Simulation summary

DFT-HSE06 gives monoclinic Ba2SrIn2As4 (space group C2/m) ((001) in-plane biaxial strain of +0.8%) an a of 16.89 Å, a unit-cell parameter b of 4.387 Å, a unit cell dimension c of 7.864 Å, a volumetric mass density of 5.375 g/cm3, a nearest-neighbor distance averaged over all atoms of 2.855 Å and a shortest In–neighbor distance in the first coordination shell of 2.598 Å.

r2SCAN+D4 predicts that Yb4Sb2O (space group I4/mmm) (remark: doubtful: it includes the strain energy of another functional's geometry) has an E_f of -2.1 eV per atom.

DFT-PBEsol predicts that orthorhombic Zr3Ti2Si3 (space group Cmcm) ((100) in-plane biaxial strain of -1%) has a V/N of 17 A^3/atom.

v2-sregTM predicts that tetragonal MnPd2In (space group I4/mmm) has a net magnetization of 1.0 μ_B/atom.

Experimentally, TiO2 (Pbca) has a volume of 10.72 Å³/atom (diffraction). DFT-PBEsol predicts that brookite (TiO2) has a V/N of 11 A^3/atom.

DFT-PBEsol predicts that orthorhombic TaV2Si6 (space group C222) ((001) in-plane biaxial strain of +1.5%) has a DOS within ~0.2 eV of EF of 0.473 states/eV per atom, an E(ε) − E(0) of 7.372 meV/atom and a mean in-plane stress (negative in compression) of 5.950 GPa.

PET-OMAD-S (machine-learned potential) gives monoclinic Ba2Ag2ZrSe4S (space group Cm) a V/N of 25 A^3/atom.

PET-OMat-S (machine-learned potential) gives orthorhombic W2Mo5Co (space group Pmmm) a bulk modulus of 240 GPa.

DFT-PBEsol gives trigonal Cs2CuNiCl6 (space group P-3m1) (in the unit cell of Rb2CuNiCl6) a DOS within ~0.2 eV of EF of 0.769 states/eV per atom, a near-EF spin polarization of -17.92 % and a highest spin moment of any atom of 1.299 μB.

DFT-r2SCAN gives trigonal Na2BaMnP2O8 (space group P-3m1) a theoretical bandgap energy of 3.4 eV.

DFT-PBEsol gives monoclinic Pb2BiTaO6 (space group C2/m) ((100) in-plane biaxial strain of -1%) a longest Pb bond length in the first coordination shell of 2.617 Å and a (100) out-of-plane strain of 0.763 %.

PET-OMat-S (machine-learned potential) predicts that Pd4CuIn5 (space group P3m1) has an E_f of -0.3 eV per atom.